| compound | space group | case | functional | calculated min. direct gap [eV] | lab value |
|---|---|---|---|---|---|
| Ga2PN | P-4m2, No. 115 | at 2 GPa | HSEsol | 0.243 | - |
| NbTaO5 | Pm, No. 6 | - | hybrid DFT (HSE06) | 3.592 | - |
| LiKH2S2 | P-4m2, No. 115 | at 12 GPa | BLYP | 2.178 | - |
| Mo4SSe6Te | Pm, No. 6 | +1.5% strain applied along the [010] axis | DFT (LDA) | 1.021 | - |
| TiO2-II | Pbcn | +0.8% uniaxial strain along [001] | WC | 2.639 | unstrained TiO2 (anatase, I41/amd): smallest direct gap 3.98 eV (experiment quoted from earlier work) |
| CdZnS2 | P-4m2 | on the lattice of CdZnSe2 | GW (G0W0 from PBE) | 1.856 | - |
| zinc-blende germanium carbide | - | - | GW (G0W0 from PBE) | 4.186 | - |
| strontium metagermanate | R32, No. 155 | - | HSE03 | 2.838 | SrGeO3 (cubic perovskite, Pm-3m): smallest direct gap 3.5 eV |
| Ce2ZrO6 | P-3m1 | +0.8% biaxial strain in the (0001) plane | revPBE | 1.782 | - |
| wurtzite aluminium nitride | P6_3mc, No. 186 | -1.5% isotropic strain within the (0001) plane | GW (G0W0 from PBE) | 5.838 | unstrained AlN (P63mc): band gap 6.28 eV |
| SnZrHfS6 | P3m1, No. 156 | +0.75% isotropic strain within the (0001) plane | PBE+D3(BJ) | 1.471 | - |
| PdCs2I2F4 | C2/m, No. 12 | +2.4% biaxial strain in (010), no Poisson relaxation | DFT (PBE) | 0.820 | - |
| Hf2SrBaO6 | Amm2, No. 38 | +2% isotropic strain within the (001) plane | HSE06@PBE | 5.457 | - |
| ordered InP0.5As0.5 | P-4m2, No. 115 | -1.2% isotropic strain within the (001) plane | hybrid DFT (HSE06) | 0.943 | - |
| HfTiGe2O8 | C222 | - | DFT (r2SCAN) | 3.413 | - |
| Li2TaNbO6 | R3 | +1.5% biaxial strain in the (0001) plane | GLLB-SC | 6.665 | - |